{"formula": "cubic barium lanthanum titanium oxide BaLaTi2O6", "sg": "No. 225", "case": "on the lattice of BaLaFe2O6", "xc": "LDA", "mean distance to the nearest neighbour [Å]": 2.058, "mean distance from the Ti site to its 6 nearest neighbours [Å]": 1.900}
{"formula": "rhombohedral yttrium gallium oxide Y3GaO6", "sg": "No. 146", "xc": "HSE06", "calculated smallest direct gap [eV]": 5.794, "experimental value": "Y3GaO6 (Cmc21): band gap 5.49 eV (powder, UV-visible absorption)"}